| Crystal | Space group | System | Method | Remark | Result | observed |
|---|---|---|---|---|---|---|
| ZrCrN2 | P4/mmm | - | SevenNet-l3i5 (machine-learned potential) | - | Hill-averaged shear modulus G_H 86.74 GPa; VRH-averaged elastic modulus E 230.8 GPa; c11 343.5 GPa; c12 190.6 GPa; c13 137.8 GPa; c33 427.3 GPa | - |
| NiFe | Pm-3m, No. 221 | - | LDA | doubtful: it includes the strain energy of another functional's geometry | relative energy E_rel (reference: P4/mmm structure) 181.7 meV atom⁻¹ | - |
| Fe2Pt3Ni3 | P4mm, No. 99 | - | GGA-PBEsol | - | electronic density of states near the Fermi level (within about 0.2 eV) 0.868 states/eV per atom; spin polarization ratio near the Fermi energy -54.68 %; largest atomic spin magnetic moment 3.063 μB | - |
| ScGaAl2O6 | R3, No. 146 | - | GGA-PBEsol | - | CBM effective mass 0.42 m_0 | - |
| ErZnPb | F-43m, No. 216 | +3% biaxial strain in the (001) plane | SevenNet-l3i5 (machine-learned potential) | not the ground state | strain energy 13.80 meV atom⁻¹; average in-plane stress (tensile positive) 2.821 GPa | - |
| Al2PAs | Cm | - | GFN1-xTB (tight binding) | without LO-TO splitting | highest-frequency Γ mode without LO–TO splitting 400 cm-1 | - |
| 1T-HfS2 | P-3m1, No. 164 | - | r²SCAN+rVV10 | without LO-TO splitting | highest-frequency Γ mode without LO–TO splitting 335 cm-1 | highest zone-centre phonon = 336 cm⁻¹ (single crystal, Raman scattering) |
| MnFePd2 | Pmmm, No. 47 | - | GGA-PBE | not the ground state | electronic density of states near the Fermi level (within about 0.2 eV) 0.825 states/eV per atom; mean carrier speed at the Fermi energy 3.475 10⁵ m/s; spin polarization ratio near the Fermi energy -64.82 %; largest atomic spin magnetic moment 3.795 μB | - |
| Cd2AsBr | P3m1, No. 156 | - | GGA-PBEsol | - | cell volume per atom 31 A^3/atom | - |
| Cu2VN2Br | P-6m2, No. 187 | - | GGA-PBE | - | electronic density of states near the Fermi level (within about 0.2 eV) 0.621 states/eV per atom; spin polarization ratio near the Fermi energy -7.55 %; largest atomic spin magnetic moment 0.552 μB | - |
| ordered Hf0.5Ti0.5N | P-6m2, No. 187 | +1% uniaxial strain along [1-100] | GGA-PBEsol | - | cell volume per atom 10 A^3/atom | - |
| HfCo6Ge6 | P6/mmm, No. 191 | - | SevenNet-0 (machine-learned potential) | - | cell volume per atom 13 A^3/atom | - |
| YCu2Lu | Fm-3m, No. 225 | - | SevenNet-l3i5 (machine-learned potential) | - | cell volume per atom 20 A^3/atom | - |
| Ag4FCl3 | P4/mmm, No. 123 | +1% biaxial strain in the (110) plane | PW91 | - | calculated E_g^dir 2.014 eV | - |
| Ruddlesden-Popper Ba2PbO4 | I4/mmm | - | MACE-MPA-0 (machine-learned potential) | - | cell volume per atom 18 A^3/atom | volume = 17.44 Å³/atom (diffraction) |
| Sn5S2SeTe2 | I4mm, No. 107 | on the lattice of Pb5S2SeTe2 | optB88-vdW | - | reciprocal of the direction-averaged inverse hole effective mass 0.402 m_0 | - |
| epsilon-TaN | P-62m, No. 189 | +1.5% biaxial strain in the (10-10) plane | PET-OMat-S (machine-learned potential) | - | cell volume per atom 12 A^3/atom | unstrained TaN (P-62m): volume = 11.34 Å³/atom (diffraction) |
| CuAlTi2O6 | R3 | -2.25% biaxial strain in the (0001) plane | r²SCAN+D3(BJ)-ATM | doubtful | average ε_∞ 8.731; directionally averaged long-wavelength refractive index 2.955 | - |
| Mn3Fe3Sn2 | P-6m2, No. 187 | - | GGA-PBEsol | - | cell volume per atom 13 A^3/atom | - |
| ordered Sn0.25Ge0.75Se | Pm, No. 6 | +1.5% uniaxial strain along [010], other dimensions held | LDA | - | calculated bandgap 0.4 eV | - |
| Mg2MnO4 | Pbam, No. 55 | - | PBE+U | - | magnetic moment 0.4 μB/atom | - |
| ScCu2InO4 | P-3m1, No. 164 | +1.5% biaxial strain in the (0001) plane | optB88-vdW | - | calculated bandgap 0.8 eV | - |
| TiWC | P3m1, No. 156 | - | PET-OMAD-S (machine-learned potential) | - | ΔE_f -0.5 eV per atom | - |
| In2GaP3 | I-4m2, No. 119 | - | GGA-PBEsol | - | reciprocal of the direction-averaged inverse hole effective mass 0.144 m_0 | - |